Calculated properties

Rb3Mg2Br4F7 [I4/mmm] / r2SCAN+rVV10 / volume per atom: 20.2 Å^3/atom
Co2SiO4 [Fd-3m] / r2SCAN+U / volume per atom: 9.7 Å^3/atom; vs experiment: Co2SiO4 (Pnma): volume 10.56 Å³/atom (300 K, diffraction)
GdZnIn [P6_3mc] / GGA-PBE / volume per atom: 23.6 Å^3/atom
CrV2Se3 [P6_3/mcm] / r²SCAN / volume per atom: 18.5 Å^3/atom
RbNaSiF6 [F-43m] / r²SCAN / volume per atom: 14.6 Å^3/atom
LiScSe2 [Cmmm] / r2SCAN+rVV10 / volume per atom: 20.3 Å^3/atom
YMgSn [P4/nmm] / GGA-PBE / volume per atom: 25.8 Å^3/atom
gamma''-NbNi3 [I4/mmm] / GGA-PBE / volume per atom: 12.4 Å^3/atom; vs experiment: volume 12.14 Å³/atom (diffraction)
Fe2AsSe3 [C2/m] / r²SCAN / volume per atom: 16.1 Å^3/atom
LaReN3 [R-3c] / r²SCAN / volume per atom: 12.2 Å^3/atom
AgGaP2S6 [P2/c] / r2SCAN+rVV10 / volume per atom: 20.7 Å^3/atom
BaLaDyMgS5 [Cmc2_1] / GGA-PBE / volume per atom: 24.7 Å^3/atom
CoVMoO6 [P4_2nm] / r2SCAN+rVV10 / volume per atom: 10.3 Å^3/atom
BaPd2Ge2 [I4/mmm] / r²SCAN / volume per atom: 22.3 Å^3/atom
VW4Re4 [I4/mmm] / r²SCAN / volume per atom: 15.1 Å^3/atom
FeNbI6 [P-31m] / r2SCAN+U+rVV10 / volume per atom: 36.4 Å^3/atom
ScRh2Al [R-3m] / r²SCAN / volume per atom: 14.8 Å^3/atom
BiHfSbO6 [P312] / r2SCANh / volume per atom: 13.7 Å^3/atom
LiRhZnSb [F-43m] / r²SCAN / volume per atom: 15.4 Å^3/atom
MgOs2Si2 [I4/mmm] / r²SCAN / volume per atom: 15.9 Å^3/atom
NaCuCr2Se4 [R3m] / r2SCAN+rVV10 / volume per atom: 19.6 Å^3/atom
CaAlGeH [P3m1] / GGA-PBE / volume per atom: 17.9 Å^3/atom
Nb2V3Si3B [Cmcm] / r²SCAN / volume per atom: 13.1 Å^3/atom
LiCaAl [Imma] / r²SCAN / volume per atom: 23.0 Å^3/atom
Ruddlesden-Popper Sr3Cr2O7 [I4/mmm] / r²SCAN / volume per atom: 12.1 Å^3/atom
rock-salt PbTe [Fm-3m] / GGA-PBE / volume per atom: 35.4 Å^3/atom; vs experiment: volume 33.61 Å³/atom (298 K, diffraction)
LiCrN2 [I-42d] / r²SCAN / volume per atom: 10.9 Å^3/atom
KCr2H7 [Amm2] / r²SCAN / volume per atom: 10.8 Å^3/atom
CoAuCl3 [R-3c] / r²SCAN / volume per atom: 20.3 Å^3/atom
CsAu2Hg2 [I4/mmm] / r2SCAN+rVV10 / volume per atom: 27.9 Å^3/atom
ZrI3 [P-62c] / r2SCAN+D4 / volume per atom: 37.9 Å^3/atom; vs experiment: ZrI3 (P63/mcm): volume 37.78 Å³/atom (diffraction)
CsLaCuSe3 [Cmcm], no spin / r2SCAN+rVV10 / volume per atom: 31.0 Å^3/atom